[r²SCAN+rVV10] monoclinic K3NaAu2As2 [C2/m]: calculated energy band gap = 1.01 eV
[HSE06] BaThO3 [Imma]: calculated energy band gap = 5.10 eV
[HSE06] Bi2GeTe4 [R-3m]: calculated energy band gap = 0.90 eV; vs measured: band gap = 0.2 eV (0 K)
[PBEsol] Cu3Te2S [Amm2]: calculated energy band gap = 0.00 eV
[HSE06] monoclinic ZrIBr [P2_1/m]: calculated energy band gap = 0.65 eV
[HSE06] monoclinic SbAsP2 [Cm]: calculated energy band gap = 0.59 eV
[HSE06] α-HgS: calculated energy band gap = 2.21 eV; vs measured: band gap = 2.0 eV (red form)
[HSE06] rhombohedral As2Se3 [R-3m]: calculated energy band gap = 0.81 eV; vs measured: As2Se3 (amorphous): optical gap = 1.76 eV (300 K, liquid quenched)
[r²SCAN+rVV10] tetragonal Cs2RbKI4 [P4/mmm]: calculated energy band gap = 4.34 eV
[HSE06] rhombohedral NaNbO3 [R3m]: calculated energy band gap = 3.73 eV; vs measured: NaNbO3 (Pbcm): band gap = 3.4 eV (approximate typical value)
[HSE06] rhombohedral BaPoO3 [R3c]: calculated energy band gap = 3.36 eV
[r²SCAN] cubic BaOsO3 [Pm-3m]: calculated energy band gap = 0.00 eV; vs measured: band gap = 0 eV (a metal, no gap)
[G0W0 with spin-orbit coupling] TeSeO4 [P21]: calculated energy band gap = 4.23 eV
[HSE06] Tl2InCrI6 [R-3]: calculated energy band gap = 1.09 eV
[HSE06] orthorhombic NaLaGeSe4 [Ama2]: calculated energy band gap = 2.21 eV
[HSE06] orthorhombic LiAu(OH)2 [Ibam]: calculated energy band gap = 1.92 eV
[HSE06] rhombohedral In2ZrBr3Cl3 [R3]: calculated energy band gap = 3.14 eV
[DD-r²SCANH with spin-orbit coupling] rhombohedral Y4SnGe3O14 [R-3m]: calculated energy band gap = 6.20 eV
[r²SCAN] tetragonal LiMg2AlS4 [I-4]: calculated energy band gap = 4.16 eV
[r²SCAN] monoclinic Rb3BN2 [C2/c]: calculated energy band gap = 1.91 eV
[DD-r²SCANH with spin-orbit coupling] rhombohedral NaLaHgSe3 [R3m]: calculated energy band gap = 1.63 eV
[HSE06] cubic ordered Mg0.25Zn0.75S [P-43m]: calculated energy band gap = 3.58 eV; vs measured: Mg0.25Zn0.75S (alloy, P63mc): band gap = 3.95 eV (film, 300 K, optical transmission)
[HSE06] monoclinic KNbB2O6 [Cm]: calculated energy band gap = 5.06 eV
[HSE06] rhombohedral PbSnS2 [R-3m]: calculated energy band gap = 0.16 eV; vs measured: PbSnS2 (Pnma): optical gap = 1.05 eV